Crystal & Symmetry & Case & Functional & Result & measured \\
\hline
zinc-blende SiGe & F-43m & at 3 GPa & PBEsol on HSE06 bands + spin-orbit coupling & directionally averaged electron mobility at room temperature 975.2 cm²/Vs; 300 K hole mobility μ$_p$, avg. over crystal directions 1487 cm²/Vs & - \\
InAlN2 & R-3m & +0.8% biaxial strain in the (11-20) plane & PBEsol on HSE06 bands + spin-orbit coupling & directionally averaged electron mobility at room temperature 1138 cm²/Vs; 300 K electron mobility averaged within the strain plane 1175 cm²/Vs; electron mobility perpendicular to the strained plane at room temperature 1065 cm²/Vs; 300 K hole mobility μ$_p$, avg. over crystal directions 62.12 cm²/Vs; in-plane averaged hole mobility μ$_h$ (strained plane, T = 300 K) 68.29 cm²/Vs; μ$_h$ (300 K, perpendicular to the strained plane) 49.79 cm²/Vs & - \\
tetragonal Mg$_2$CdZnO$_4$ & P$\bar{4}$m2 & +2% biaxial strain in the (001) plane & PBEsol on HSE06 bands + spin-orbit coupling & directionally averaged electron mobility at room temperature 165.1 cm²/Vs; 300 K electron mobility averaged within the strain plane 164.1 cm²/Vs; electron mobility perpendicular to the strained plane at room temperature 167.1 cm²/Vs & - \\
trigonal ScAl$_3$N$_4$ & P3m1 & -3% biaxial strain in the (0001) plane & PBEsol on HSE06 bands + spin-orbit coupling & directionally averaged electron mobility at room temperature 30.32 cm²/Vs; 300 K electron mobility averaged within the strain plane 45.31 cm²/Vs; electron mobility perpendicular to the strained plane at room temperature 0.343 cm²/Vs; 300 K hole mobility μ$_p$, avg. over crystal directions 61.01 cm²/Vs; in-plane averaged hole mobility μ$_h$ (strained plane, T = 300 K) 52.33 cm²/Vs; μ$_h$ (300 K, perpendicular to the strained plane) 78.38 cm²/Vs & - \\
trigonal LiRhS$_2$ & P$\bar{3}$m1 & - & PBEsol on HSE06 bands + spin-orbit coupling & directionally averaged electron mobility at room temperature 60.60 cm²/Vs; ab-plane electron mobility μ$_e$ at room temperature 71.63 cm²/Vs; c-axis electron mobility at room temperature 38.52 cm²/Vs & - \\
Hf2N2S & P-3m1 & +1.5% uniaxial strain along [0001] & PBEsol on HSE06 bands + spin-orbit coupling & directionally averaged electron mobility at room temperature 144.8 cm²/Vs; electron mobility along the stress direction at room temperature 94.56 cm²/Vs; mean electron mobility transverse to the applied stress at room temperature 170.0 cm²/Vs; 300 K hole mobility μ$_p$, avg. over crystal directions 151.3 cm²/Vs; hole mobility along the stress direction at room temperature 193.6 cm²/Vs; μ$_p$ (⊥ stress, avg., 300 K) 130.2 cm²/Vs & - \\
trigonal SrCa$_2$Te$_3$ & P$\bar{3}$m1 & - & PBEsol on HSE06 bands + spin-orbit coupling & directionally averaged electron mobility at room temperature 75.80 cm²/Vs; ab-plane electron mobility μ$_e$ at room temperature 75.62 cm²/Vs; c-axis electron mobility at room temperature 76.15 cm²/Vs; 300 K hole mobility μ$_p$, avg. over crystal directions 59.12 cm²/Vs; hole mobility within the (001) plane at room temperature 56.69 cm²/Vs; c-axis μ$_p$ at room temperature 64.00 cm²/Vs & - \\
zinc-blende CdS & F-43m & +1.5% shear strain between [110] and [001] & PBEsol on HSE06 bands + spin-orbit coupling & directionally averaged electron mobility at room temperature 416.8 cm²/Vs; 300 K hole mobility μ$_p$, avg. over crystal directions 33.09 cm²/Vs & unstrained CdS (hexagonal, P63mc): hole mobility = 50 cm²/(V s) (300 K, highest reported); unstrained CdS (sphalerite, F-43m): electron mobility = 20 cm²/(V s) \\
half-Heusler lithium zinc arsenide & F$\bar{4}$3m & at 1.5 GPa & PBEsol on HSE06 bands + spin-orbit coupling & directionally averaged electron mobility at room temperature 250.5 cm²/Vs; 300 K hole mobility μ$_p$, avg. over crystal directions 227.7 cm²/Vs & LiZnAs (F-43m): hole mobility = 30 cm²/(V s) (1e+17 carriers per cm³, 295 K, Hall mobility, Hall effect); LiZnAs (F-43m) at ambient pressure: electron mobility = 4.8 cm²/(V s) \\
CsMgP & P4/nmm & - & PBEsol on HSE06 bands + spin-orbit coupling & directionally averaged electron mobility at room temperature 71.89 cm²/Vs; ab-plane electron mobility μ$_e$ at room temperature 90.23 cm²/Vs; c-axis electron mobility at room temperature 35.21 cm²/Vs; 300 K hole mobility μ$_p$, avg. over crystal directions 13.28 cm²/Vs; hole mobility within the (001) plane at room temperature 19.39 cm²/Vs; c-axis μ$_p$ at room temperature 1.049 cm²/Vs & - \\
tetragonal BeZnTe$_2$ & P$\bar{4}$m2 & +0.75% uniaxial strain along [001] & PBEsol on HSE06 bands + spin-orbit coupling & directionally averaged electron mobility at room temperature 271.4 cm²/Vs; electron mobility along the stress direction at room temperature 352.2 cm²/Vs; mean electron mobility transverse to the applied stress at room temperature 231.0 cm²/Vs; 300 K hole mobility μ$_p$, avg. over crystal directions 270.4 cm²/Vs; hole mobility along the stress direction at room temperature 223.8 cm²/Vs; μ$_p$ (⊥ stress, avg., 300 K) 293.7 cm²/Vs & - \\
orthorhombic stannous sulfide & Cmc2$_1$ & at 1 GPa & PBEsol on HSE06 bands + spin-orbit coupling & directionally averaged electron mobility at room temperature 176.6 cm²/Vs; 300 K hole mobility μ$_p$, avg. over crystal directions 212.2 cm²/Vs & SnS (Pnma) at ambient pressure: hole mobility = 90 cm²/(V s) (295 K); SnS (orthorhombic, Pnma) at ambient pressure: electron mobility = 13 cm²/(V s) \\
cubic LiHfPtTl & F$\bar{4}$3m & - & PBEsol on HSE06 bands + spin-orbit coupling & directionally averaged electron mobility at room temperature 35.19 cm²/Vs; 300 K hole mobility μ$_p$, avg. over crystal directions 79.00 cm²/Vs & - \\
tetragonal GeSi$_7$ & P$\bar{4}$m2 & - & PBEsol on HSE06 bands + spin-orbit coupling & directionally averaged electron mobility at room temperature 853.0 cm²/Vs; ab-plane electron mobility μ$_e$ at room temperature 958.2 cm²/Vs; c-axis electron mobility at room temperature 642.6 cm²/Vs; electron mobility along the stress direction at room temperature 642.6 cm²/Vs; mean electron mobility transverse to the applied stress at room temperature 958.2 cm²/Vs; 300 K hole mobility μ$_p$, avg. over crystal directions 763.3 cm²/Vs & - \\
rhombohedral InBPSb & R3m & -0.5% uniaxial strain along [0001] & PBEsol on HSE06 bands + spin-orbit coupling & directionally averaged electron mobility at room temperature 323.3 cm²/Vs; electron mobility along the stress direction at room temperature 344.7 cm²/Vs; mean electron mobility transverse to the applied stress at room temperature 312.6 cm²/Vs; 300 K hole mobility μ$_p$, avg. over crystal directions 1108 cm²/Vs; μ$_p$ (⊥ stress, avg., 300 K) 1471 cm²/Vs & - \\
monoclinic AlBN$_2$ & Pm & - & PBEsol on HSE06 bands + spin-orbit coupling & directionally averaged electron mobility at room temperature 145.8 cm²/Vs; 300 K electron mobility averaged within the strain plane 172.7 cm²/Vs & - \\